compound; space group; case; method; remark; result; observed
CdHg2S3; Imm2; (100) surface, 6.2 Å film; WC; -; valence band maximum below the vacuum level 5.63 eV; -
chalcopyrite cadmium germanium phosphide; No. 122; F dopant on a P site (F_P), on 1 of 16 sublattice sites; HSE06; -; "calculated largest spacing between adjacent energy levels near the Fermi level 1.125 eV; calculated energy separation between the highest filled and lowest empty states 1.125 eV"; undoped CdGeP2 (I-42d): band gap = 1.8 eV (0 K)
La2Rh3Zn; R-3m; In substituting for Zn, 1 in 4; PET-MAD-S 1.6 (machine-learned potential); -; substitutional energy 0.02 eV; -
A15 Ta₃Sn; -; Cd dopant on a Sn site (Cd_Sn), 25% Cd-doped; SG4; -; density of electronic states g(E) within roughly 0.4 eV on either side of the Fermi level 1.110 states/eV per atom; -
Ca₃MgO₄; No. 65; -; HSE06; -; "calculated largest spacing between adjacent energy levels near the Fermi level 5.617 eV; calculated energy separation between the highest filled and lowest empty states 5.617 eV"; -
AcOH; No. 216; (110) surface, d_slab = 8.3 Å; SCAN; doubtful: it includes the strain energy of another functional's geometry; surface formation energy 0.77 J/m²; -
H₂MnOCl₂; No. 62; (100) surface, d_slab = 4.4 Å; PBEsol+SOC; -; valence band maximum below the vacuum level 5.41 eV; -
Ca3Pt2In3; P-62m; (10-10) surface, 6.4 Å film; HSEsol; -; calculated electronic band gap 0.00 eV; -
Rb₂MgMnF₆; No. 123; -; optB88-vdW; not the ground state; maximum site-projected spin moment 4.595 Bohr magnetons; -
CmAs; Fm-3m; (001) surface, 11.6 Å film; PBEsol; -; calculated electronic band gap 0.00 eV; -
CsVN₂; No. 227; neutral Cs self-interstitial (Csᵢ), 32 atoms/cell; r²SCAN; -; displacement d_max of the most displaced host atom 1.113 Å; -
BaLaNO; No. 26; neutral missing O atom (v_O), 32 atoms/cell; HSE06; -; "calculated largest spacing between adjacent energy levels near the Fermi level 1.089 eV; calculated energy separation between the highest filled and lowest empty states 1.089 eV"; -
pyrite-type palladium pernitride; -; Cd dopant on a Pd site (Cd_Pd), 12.5% Cd-doped; vdW-DF2; -; "calculated largest spacing between adjacent energy levels near the Fermi level 0.251 eV; calculated energy separation between the highest filled and lowest empty states 0.138 eV"; -
Fe3Al2Si3; P-1; C substituting for Si (7-fold site), 16.7% C; PBEsol; -; "calculated largest spacing between adjacent energy levels near the Fermi level 0.344 eV; calculated energy separation between the highest filled and lowest empty states 0.344 eV"; undoped Fe3Al2Si3 (P-1): band gap = 0.18 eV (polycrystal, Arrhenius plot of resistivity)
Ta4Ru; I4/m; (110) surface, 5.1 Å film; rev-vdW-DF2; doubtful: it includes the strain energy of another functional's geometry; surface formation energy 3.43 J/m²; -
Au₃Cu; No. 221; vanadium dopant on an Au site, on 1 of 24 sublattice sites; HSE06; doubtful; total magnetization of the cell 3.045 Bohr magnetons; -
BaAgSeF; P4/nmm; (100) surface, 6.5 Å film; optPBE-vdW; -; valence band maximum below the vacuum level 3.76 eV; -
Ga₄AlAs₃Sb₂; No. 160; (11-20) surface, d_slab = 6.2 Å; PBEsol; -; valence band maximum below the vacuum level 4.92 eV; -
MgCdSTe; No. 24; P dopant on a S site (P_S), on 1 of 8 sublattice sites; SevenNet-0+D3(BJ) (machine-learned potential); -; substitutional energy 2.20 eV; -
ordered Mg₀.₅Cd₀.₅O; No. 59; (010) surface, d_slab = 9.0 Å; HISS; -; calculated electronic band gap 3.55 eV; -
PdAgF₄; -; (100) film, film thickness ca. 11 Å, Miller indices {110} in the underlying tetragonal lattice, Cl substitution at the outermost F positions; HSE03; -; density of electronic states g(E) within roughly 0.2 eV on either side of the Fermi level 0.362 states/eV per atom; -
Zr₂Co₂Au; No. 127; -; SevenNet-l3i5 (machine-learned potential); -; bulk modulus B0 146 GPa; -
GdCo₂Si₂; No. 139; -; PBEsol; -; "unit-cell edge length a 3.839 Å; c 9.740 Å"; a = 3.911, c = 9.803 Å (tetragonal ThCr2Si2 type, powder X-ray diffraction)
ScNb₂O₆; No. 14; -; MS-B86bl; -; density of electronic states g(E) within roughly 0.4 eV on either side of the Fermi level 0.385 states/eV per atom; -
BaPtGa; No. 198; -; AM05; doubtful: it includes the strain energy of another functional's geometry; heat of formation -0.77 eV per atom; -
Hf₃ZrSe₃Te₅; No. 156; I dopant on a Te site (I_Te) (site 1 of 5), on 1 of 20 sublattice sites; rVV10; -; density of electronic states g(E) within roughly 0.4 eV on either side of the Fermi level 0.297 states/eV per atom; -
Au₂SnBi; No. 59; (100) surface, d_slab = 4.4 Å; BLYP; doubtful: it includes the strain energy of another functional's geometry; surface formation energy 0.24 J/m²; -
La₂Ni₄GeP₃; No. 35; As dopant on a P site (As_P) (site 3 of 3), on 1 of 9 sublattice sites; r2SCAN+SOC; doubtful: it includes the strain energy of another functional's geometry; substitutional energy 0.33 eV; -
UHg₂; No. 191; (10-10) surface, d_slab = 4.4 Å; WC; doubtful: it includes the strain energy of another functional's geometry; surface formation energy 1.07 J/m²; -
Sr₂OTe; No. 129; P dopant on a Te site (P_Te), on 1 of 8 sublattice sites; PBEsol; doubtful: differences from other cells or methods may come from unequal k-meshes, smearings or other settings; maximum site-projected spin moment 0.577 Bohr magnetons; -
ScCoCuSn; No. 216; Fe dopant on a Cu site (Fe_Cu), on 1 of 8 sublattice sites; LDA; doubtful: it includes the strain energy of another functional's geometry; substitutional energy -0.29 eV; -
Ti₃Pd₅; No. 123; In dopant on a Ti site (In_Ti) (next to 10 Pd and 4 Ti), on 1 of 12 sublattice sites; SG4; -; density of electronic states g(E) within roughly 0.4 eV on either side of the Fermi level 0.814 states/eV per atom; -